trigonal Pt7Ge2Si2 [P3m1] was studied in PBEsol, where its formation energy from the elements equals -0.36 eV atom⁻¹.
Within PET-OMat-S (machine-learned potential), tetragonal W2MnPd9 [P4/mmm] is found to have a formation energy from the elements of -0.08 eV atom⁻¹.
monoclinic Ge7S5Se2 [C2/m] was studied in r2SCAN, where its formation energy from the elements equals -0.14 eV atom⁻¹.
Within PBEsol, AuAlSe2 [I-42d] is found to have a formation energy from the elements of -0.44 eV atom⁻¹.
Within HSE06, TaMoSi2C4 [P3m1] (P3m1 order with 30% unlike pairs) (remark: doubtful: it includes the strain energy of another functional's geometry) is found to have a formation energy from the elements of 0.18 eV atom⁻¹.
cubic ZrO2 [Fm-3m] was studied in SevenNet-0 (machine-learned potential), where its formation energy from the elements equals -3.31 eV atom⁻¹. In experiments on ZrO2 (P21/c), the formation enthalpy is -1101 kJ/mol (at 298.15 K).
tetragonal RuCo4 [I4/m] was studied in PET-OMat-S (machine-learned potential), where its formation energy from the elements equals 0.13 eV atom⁻¹.
Within LDA, trigonal VSn3S4Te4 [P3m1] (remark: doubtful: it includes the strain energy of another functional's geometry) is found to have a formation energy from the elements of -0.31 eV atom⁻¹.
rhombohedral Ca2N [R-3m] was studied in optB88-vdW (remark: doubtful: it includes the strain energy of another functional's geometry), where its formation energy from the elements equals -0.94 eV atom⁻¹.
tetragonal AgZnVO4 [I-4] was studied in LDA (remark: doubtful: it includes the strain energy of another functional's geometry), where its formation energy from the elements equals -1.79 eV atom⁻¹.
Within r2SCAN, monoclinic BaPbHgO2Cl2 [Cm] is found to have a formation energy from the elements of -1.77 eV atom⁻¹.
orthorhombic Hf3AlAs [Cmcm] was studied in HSE06, where its formation energy from the elements equals -0.52 eV atom⁻¹.
Within vdW-DF3-opt1, orthorhombic B5N4Sb [Imm2] (remark: doubtful: it includes the strain energy of another functional's geometry) is found to have a formation energy from the elements of -0.42 eV atom⁻¹.
Within LDA, tetragonal Rh7Co [I4/mmm] is found to have a formation energy from the elements of 0.03 eV atom⁻¹.
Within PET-OMat-S (machine-learned potential), VNi2Al [Fm-3m] is found to have a formation energy from the elements of -0.39 eV atom⁻¹.
Within PBEsol, TaNi4 [I4/m] is found to have a formation energy from the elements of -0.27 eV atom⁻¹.
hexagonal ScPdGa [P6_3/mmc] was studied in SCAN+rVV10, where its formation energy from the elements equals -0.98 eV atom⁻¹.
tetragonal Ta2Fe3Al [P4/mmm] was studied in PBEsol, where its formation energy from the elements equals -0.31 eV atom⁻¹.
orthorhombic Sn2Si2CGe3 [Cmm2] was studied in SCAN (remark: doubtful: it includes the strain energy of another functional's geometry), where its formation energy from the elements equals 0.35 eV atom⁻¹.
Within HSE06, monoclinic Li6H2ClF3 [Cm] is found to have a formation energy from the elements of -1.91 eV atom⁻¹.
orthorhombic CoNi2 [Cmcm] was studied in PBEsol, where its formation energy from the elements equals 0.00 eV atom⁻¹.
tetragonal Ba3SrNi2As2O12 [P-4m2] was studied in PBEsol, where its formation energy from the elements equals -1.80 eV atom⁻¹.
Within PBEsol, orthorhombic BaAg2HfSe4 [I222] is found to have a formation energy from the elements of -0.98 eV atom⁻¹.
Within PET-OMat-S (machine-learned potential), ScSbSeTe2 [R-3m] (remark: doubtful: it includes the strain energy of another functional's geometry) is found to have a formation energy from the elements of -0.75 eV atom⁻¹.